According to DFT-PBEsol, monoclinic Al2Ga3N3As2 (C2, monoclinic) (+1.5% biaxial strain in the (001) plane) has a strain energy Es of 4.251 meV per atom and an average in-plane stress (tensile positive) of 3.100 GPa.

According to rev-vdW-DF2, Nb2SSeTe2 (P3m1) has a lowest zone-center optical phonon frequency (negative if imaginary) of 18.98 cm^-1.

According to r²SCAN+rVV10, rhombohedral Sr2In3GaO8 (R-3m, rhombohedral) (remark: doubtful) has a reciprocal of the direction-averaged inverse hole effective mass of 1.901 m₀.

At the DFT-r2SCAN level, Pd20AgAu3 (I4/mmm) (+2.4% uniaxial strain along [110], other dimensions held) shows a calculated band gap of 0.0 eV.

At the vdW-DF-cx level, Sr2SnO4 (P42/ncm) shows a calculated direct gap Eg,dir of 2.786 eV. Experiment gives Sr2SnO4 (Cmce) an optical gap of 4.6 eV (roughly, at an unstated temperature, by optical absorption).

According to DFT-PBEsol, tetragonal MgZrNi2 (P4/mmm, tetragonal) (P4/mmm order with 33% unlike pairs) (remark: doubtful) has a total energy with respect to the Fm-3m-ordered phase of 35.41 meV per atom.

At the DFT-HSE06 level, cubic Cr2As (Fm-3m, cubic) (remark: not the ground state; doubtful) shows a frequency of the highest optical mode at Γ in the computed cell of 198.2 cm^-1.

According to DFT (LDA), Ir7Pt (Fmm2) (-3% uniaxial strain along [001]) has a density of states within about 0.2 eV of the Fermi energy of 1.224 states/eV per atom.

According to DFT-PBEsol, tetragonal Pd2Co3Pt2Ni (I-4m2, tetragonal) (+1.5% biaxial strain in the (100) plane) has a calculated band gap of 0.0 eV.

According to r²SCAN+rVV10, orthorhombic InGaS3 (Cmc21, orthorhombic) (+1.2% biaxial strain in the (010) plane) has a reciprocal of the direction-averaged inverse hole effective mass of 0.796 m₀.

According to MACE-MPA-0 (machine-learned potential), monoclinic C8H28F10N4O2Ti2 (P21/c, monoclinic) (at 2.5 GPa) (remark: not the ground state) has a lowest zone-center optical phonon frequency (negative if imaginary) of 17.79 cm^-1.

According to DFT-PBEsol, orthorhombic BeZn4Se3Te2 (Imm2, orthorhombic) has a conduction-band effective mass of 0.11 m₀.

According to DFT-PBEsol, orthorhombic V3Rh3Co2 (Immm, orthorhombic) (at 8 GPa) has a volume of 12 Å³ per atom.

According to DFT-r2SCAN, fluorite-type MgF2 has a calculated direct gap Eg,dir of 8.077 eV. In experiments on MgF2 (P42/mnm), the optical gap is 11.8 eV (single crystal).

According to DFT-r2SCAN, tetragonal Hg5S4Te (I-4, tetragonal) has a volume of 28 Å³ per atom.

At the DFT (LDA) level, CsBiS2 (R3m) (on the lattice of CsBiSe2) shows a bulk modulus B0 of 26 GPa.

According to PBEsol+DMFT, orthorhombic Mo2NbVSe8 (Pmm2, orthorhombic) has a largest paramagnetic-state d-shell local moment at long times of 0.420 μ_B, a largest instantaneous d-shell magnetic moment of 1.859 μ_B and a quasiparticle mass enhancement of 1.241.

According to DSH, trigonal Ga2SiGeO6 (P31m, trigonal) (at 9 GPa) has a calculated band gap of 6.7 eV.

According to BLYP, orthorhombic Mo3NP (Cmcm, orthorhombic) has a density of states within about 0.2 eV of the Fermi energy of 0.769 states/eV per atom.

According to DFT-HSE06, tetragonal Pb2NiO3F (P4/nmm, tetragonal) has a volume of 14 Å³ per atom.

According to DFT-HSE06, RbMnAs (P4/nmm) (remark: doubtful: this method may have relaxed the cell to another structure than the given one) has a largest local spin magnetic moment μ_spin of 4.143 μ_B. In experiments on it, the ordered moment is 4.05 μB (for Mn, at 10.6 K, by neutron diffraction).

According to DFT-r2SCAN, rhombohedral WMoSi3C5 (R3m, rhombohedral) has a volume of 11 Å³ per atom.

At the MACE-MPA-0 (machine-learned potential) level, orthorhombic Ta2Mn3Al (Cmmm, orthorhombic) (+1.2% biaxial strain in the (001) plane) shows a volume of 14 Å³ per atom.

At the DFT-HSE06 level, rhombohedral La2CoAg (R3m, rhombohedral) shows a calculated band gap of 0.0 eV.